Calculated properties

Crystal, Symmetry, System, measured, Method, Remark, Result
intermetallic Sc4IrCuZn2, R-3m, -, -, PET-MAD-S 1.6 (machine-learned potential), -, formation energy per atom -0.58 eV/atom
Ga2Al2SnO8 (gallium aluminum tin oxide), C2/m, -, -, MACE-MPA-0 (machine-learned potential), -, min. optical phonon freq. at Γ (imag. as negative) 122.1 1/cm
AlB3P4, P-6m2, -, -, PBE+D3(BJ), doubtful, lattice parameter c 13.79 Å
thiospinel FeIn2S4, -, ferromagnetic, -, DFT-PBE, -, "near-Fermi-level density of states (DOS, window half-width ≈ 0.4 eV) 0.364 states/eV per atom; spin polarization near the Fermi level -92.83 %; max. atomic spin moment m_s 3.186 Bohr magnetons"
Al3GaN4 (aluminum gallium nitride), Pm-3m, "+2.25% (001) biaxial strain, out-of-plane dimension fixed", "Al0.75Ga0.25N (alloy, wurtzite, P63mc): band gap = 5.25 eV (film, 300 K, deep-UV photoluminescence)", HSE06@PBE, -, theoretical E_g 2.70 eV
GeSi4, R3m, -, -, DFT-PBEsol, -, length of lattice vector a 3.874 Å; lattice parameter c 47.38 Å; volumetric mass density 2.993 g/cm3; mean nearest-neighbor separation 2.360 Å; shortest Si nearest-neighbour distance 2.348 Å; d_max from Si to its first coordination shell 2.400 Å
Cu2CdSnO4, P4mm, -, -, rev-vdW-DF2, -, formation energy per atom -0.79 eV/atom
Na5Cl3Br2, Immm, -, -, PET-OMat-S (machine-learned potential), -, compression modulus 22 GPa
intermetallic CoCu3, R-3m, "biaxial ε_∥ = -1.5%, (11-20) plane", -, MEAM (force field), -, strain energy 4.445 meV/atom; average in-plane stress (σ_xx + σ_yy)/2 (tensile > 0) -4.060 GPa
Sc2InGaO6 (scandium indium gallium oxide), P-3m1, "biaxial ε_∥ = +2%, (0001) plane", -, DFT-PBEsol, -, min. optical phonon freq. at Γ (imag. as negative) 53.20 1/cm; average high-frequency dielectric constant 4.920
CdZn5O6 (cadmium zinc oxide), Cm, "biaxial ε_∥ = -3%, (010) plane", -, DFT-PBE, -, mean atomic volume 12.7 A^3/atom
Ni5Ge3 (nickel germanide), C2/c, 15 GPa, -, PW91, -, "near-Fermi-level density of states (DOS, window half-width ≈ 0.4 eV) 0.526 states/eV per atom"
Fe2S3, R-3c, +1.5% uniaxial strain along [0001], -, DFT-r2SCAN, -, strain energy 1.845 meV/atom; uniaxial stress σ (positive in tension) 2.447 GPa
PbSrTi2O6 (lead strontium titanium oxide), P4mm, -, -, GW (G0W0 from PBE), -, theoretical lowest direct bandgap 3.955 eV
α-SnO, P4/nmm, "biaxial ε_∥ = +1.5%, (001) plane", -, DFT (LDA), -, min. optical phonon freq. at Γ (imag. as negative) 110.5 1/cm
Sc2Pt3Si2 (scandium platinum silicide), Pbam, "biaxial ε_∥ = +2.25%, (010) plane", -, PW91, -, theoretical E_g 0.00 eV